Calculated properties

- WMn [No. 166]: PET-OMat-S (machine-learned potential) (remark: not the ground state) V/N 14 Å³/atom
- LuFe2SiC [Cmcm]: DFT (PBE) formation enthalpy -0.6 eV/atom
- gamma′-Fe4C [No. 221], +3% biaxial strain in the (001) plane: PET-OMat-S (machine-learned potential) V/N 11 Å³/atom
- Cu2InScO4 [No. 162]: MACE-MPA-0+D3(BJ) (machine-learned potential) shear sound speed (polycrystalline) 2.507 km/s, θD from elastic constants 354.3 K
- ordered Mg0.5Zn0.5O [No. 156], -1.5% biaxial strain in the (11-20) plane: PBEsol+D3 E_strain 2.093 meV per atom, mean in-plane stress (negative in compression) -1.806 GPa
- zirconium(IV) selenide (ZrSe2), atomically thin sheet: DFT (PBE) E_vac − E_VBM 5.5 eV
- K3W2OBr10 [No. 139]: DFT (PBEsol) mass per unit volume 4.488 g cm⁻³, mean NN distance 2.583 Å, a-axis length 7.302 Å, c-axis lattice parameter 18.04 Å, avg. 1NN shell distance (W site) 1.861 Å
- SnMoSe3Te [No. 156]: optB88-vdW formation enthalpy -0.2 eV/atom
- TaWCo6 [No. 187]: PET-OMat-S (machine-learned potential) (remark: without LO-TO splitting) maximum zone-center phonon frequency (no LO-TO splitting) 290 cm-1
- B1 lead monosulfide, -1.5% uniaxial strain along [001]: DFT (PBEsol) V/N 25 Å³/atom [measured: unstrained PbS (Fm-3m): volume = 26.15 Å³/atom (diffraction)]
- B2 YZn [Pm-3m]: DFT (PBEsol) N(E) within ~0.2 eV of EF 1.161 states/eV per atom, Fermi-surface average of vF 2.862 10⁵ m/s
- ordered Cs0.5Na0.5Cd4Bi3 [No. 47], +0.75% biaxial strain in the (001) plane: PET-OMat-S (machine-learned potential) V/N 34 Å³/atom
- B8N7As [No. 42]: vdW-DF-cx theoretical direct gap Eg,dir 2.061 eV
- MoTiB2 [No. 109], on the lattice of MoMnB2: DFT (PBEsol) N(E) within ~0.2 eV of EF 0.208 states/eV per atom
- LuTaS2Se2, atomically thin sheet, +1% biaxial strain in its plane: WC N(E) within ~0.2 eV of EF 0.121 states/eV per atom
- NaGa4 [No. 139], -1.2% biaxial strain in the (001) plane: DFT (PBE) (remark: without LO-TO splitting) maximum zone-center phonon frequency (no LO-TO splitting) 235 cm-1
- tetragonal calcium titanium trioxide perovskite, -3% uniaxial strain along [110], other dimensions held: DFT (PBE) reciprocal of the direction-averaged inverse hole effective mass 0.668 m₀, E_strain 11.07 meV per atom, uniaxial stress (tension positive) -10.24 GPa
- NaNb2O5 [Cmmm]: r2SCAN meta-GGA formation enthalpy -2.7 eV/atom
- PbSiCSn [R3m]: rev-vdW-DF2 V/N 21 Å³/atom
- ZrMoSe8 [No. 89]: SevenNet-l3i5 (machine-learned potential) second-order elastic constant C44 15.48 GPa, Poisson's ratio (Voigt–Reuss–Hill average) 0.275, polycrystalline P-wave velocity 3.118 km/s, shear sound speed (polycrystalline) 1.736 km/s, θD from elastic constants 199.7 K
- Mo2CuNiAl8 [No. 123], -1.2% biaxial strain in the (100) plane: DFT (PBEsol) c-axis lattice parameter 5.453 Å, mass per unit volume 4.332 g cm⁻³, mean NN distance 2.532 Å, shortest Al–neighbor distance in the first coordination shell 2.522 Å, longest Al–X distance (X = first-shell neighbor) 3.127 Å, (100) out-of-plane strain 1.199 %
- ZrSi2O6 [No. 21], on the lattice of GeSi2O6: DFT-LDA mean NN distance 1.615 Å, average Zr-site bond length (4 nearest neighbors) 1.920 Å
- Ba2YInSe5 [No. 36]: DFT-LDA electron effective mass m* 0.19 m₀
- Sr2ZrPbO6 [No. 38]: vdW-DF (remark: doubtful: it includes the strain energy of another functional's geometry) formation enthalpy -2.7 eV/atom